DFT results

| formula | space group | case | functional | remark | result | measured |
|---|---|---|---|---|---|---|
| Ag2VI3O11 | #61 | - | r²SCANh | - | calculated least direct gap 2.02 eV | - |
| Th3P4-type Nd3Te4 | - | - | BLYP | 4f moments left out | magnetic moment 0.00 μB per atom | - |
| Mo | Im-3m | - | HSE06 | - | elastic constant C33 541 GPa; elastic constant C44 123 GPa; elastic constant C66 123 GPa | C44 110 GPa (single crystal, 293 K, ultrasonic) |
| AuI | P42/ncm | - | BLYP | it relaxed far from the starting structure | volume 92.6 Å³ per atom | volume 32.48 Å³/atom (diffraction) |
| NaInTe2 | #140 | - | vdW-DF3-opt2 | - | formation energy -0.56 eV per atom | - |
| Mg2Si | Fm-3m | - | BLYP | - | TO phonon at Γ 250 cm⁻¹ | zone-centre TO phonon 278 cm⁻¹ (infrared absorption maximum) |
| ScCl3 (scandium(III) chloride) | #148 | - | vdW-DF2 | - | lattice constant a 6.509 Å; lattice constant c 17.910 Å | a = 6.378, c = 17.79 Å (293 K, diffraction) |
| Li2In2GeS6 | #9 | - | HSE06 | - | calculated band gap 3.19 eV | band gap 3.45 eV |
| Fe7C3 | #62 | - | optB86b-vdW | - | volume 8.9 Å³ per atom | volume 9.31 Å³/atom (diffraction) |
| alpha-boron suboxide | - | - | optB86b-vdW | - | bulk modulus 228 GPa | bulk modulus 228 GPa |
| ScCu2 | #139 | - | MS2 | - | volume 14.7 Å³ per atom | - |
| FeOCl | Pmmn | on the r2SCAN+U+rVV10 structure | HISS | - | calculated least direct gap 3.78 eV | - |